pyrite-type SiN<sub>2</sub>, under uniaxial strain of -1% in the [111] direction; r2SCAN+D3(BJ); E<sub>strained</sub> − E<sub>unstrained</sub>: 2.047 meV atom⁻¹; uniaxial stress (tension positive): -9.113 GPa
half-Heusler TiCoSb, under uniaxial strain of -2% in the [110] direction; rSCAN; V/N: 16.5 Å^3/atom
In<sub>5</sub>P<sub>2</sub>AsN<sub>2</sub> [R3m]; DFT-r2SCAN; min. optical phonon freq. at Γ (imag. as negative): 34.37 cm^-1
BeMg<sub>3</sub>SeTe<sub>2</sub>S [Cm]; DFT-r2SCAN; V/N: 26.2 Å^3/atom
Zn6Ta3VO16 [Cm]; AK13 (remark: doubtful); hole eff. mass (directional harmonic avg.): 4.247 m_0
BaZnCd<sub>3</sub> [I4mm]; DFT-HSE06 (remark: without LO-TO splitting); top zone-centre optical mode: 127 cm^-1
Ba3Hf3Sb5P [Cm]; DFT-r2SCAN; V/N: 31.0 Å^3/atom
KSnBr<sub>3</sub> [R3c]; DFT-r2SCAN; CBM effective mass: 0.60 m_0
Cs<sub>2</sub>Li<sub>4</sub>AsSb [Pmm2]; r2SCAN+D4 (remark: doubtful); static relative permittivity: 11.0
AsPO<sub>4</sub> [Cmcm]; DFT-r2SCAN; V/N: 13.3 Å^3/atom [experiment: AsPO4 (Pnma): volume 12.71 Å³/atom (diffraction)]
CdHg<sub>2</sub>ZnTe<sub>4</sub> [P-4m2], biaxial ε<sub>∥</sub> = -1%, (110) plane; DFT-PBEsol; V/N: 32.5 Å^3/atom
SiGe [Imm2], biaxial ε<sub>∥</sub> = -2.4%, (001) plane; TASK; computed smallest direct gap: 1.114 eV